DFT results

r2SCAN+D3(BJ)-ATM predicts that ZnN6 in C2, no. 5 (-2.4% biaxial strain in (001), no Poisson relaxation) has an average electronic part of the relative permittivity of 3.039 and a long-wavelength index of refraction (isotropic average) of 1.743. optPBE-vdW predicts that KAuF6 (potassium hexafluoroaurate(V)) in R-3m, no. 166 has a ΔHf of -1.65 eV atom⁻¹. In the lab, Gd2O2S (P-3m1) shows an ordered moment of 6.78 μB (powder, for Gd, 1.8 K, magnetisation plateau above 12 T). HSE06 hybrid DFT predicts that hexagonal gadox has a max. atomic spin moment ms of 6.876 μB. SOGGA11 predicts that LaGe5 in Immm, no. 71 has a ΔHf of -0.45 eV atom⁻¹. HSE06 hybrid DFT gives Hf2Pt2Se7Te in P3m1, no. 156 a calculated bandgap energy of 0.34 eV. PET-OMAD-S (machine-learned potential) predicts that Mg2ZnCd3Se4Te2 in Cm, no. 8 has a polycrystalline shear wave velocity of 1.706 km s⁻¹ and a Debye temperature from elastic wave velocities of 186.9 K. HSE06 hybrid DFT gives MnIn in P6/mmm, no. 191 (-2% strain applied along the [11-20] axis) a magnetic moment of 1.99 Bohr magnetons per atom. In the lab, CuCNS (rhombohedral beta-CuCNS, R3m) shows a smallest direct gap of 3.84 eV (film, UV-vis absorption). PBEsol0 predicts that 3R β-CuCNS in R3m, no. 160 (-1% strain applied along the [11-20] axis) has a calculated direct band gap of 4.377 eV. GGA-PBEsol predicts that Pd2B in Pnnm (+2% uniaxial strain along [001], other dimensions held) has a lowest zone-centre optic mode frequency (negative when imaginary) of 93.85 cm^-1. GGA-PBEsol gives TaNi6Cd in P4/mmm, no. 123 a volume per atom of 12.1 Å³ per atom. r2SCAN meta-GGA predicts that Ga3AlBSb5 in Imm2, no. 44 (remark: without LO-TO splitting) has a maximum zone-center phonon frequency (no LO-TO splitting) of 493 cm^-1. HSE06 hybrid DFT gives VPt2Se4Te2 in C2/m, no. 12 a D(E) averaged from about 0.2 eV below to about 0.2 eV above EF of 0.207 states/eV per atom, a spin polarization near the Fermi level of 12.75 % and a max. atomic spin moment ms of 1.901 μB.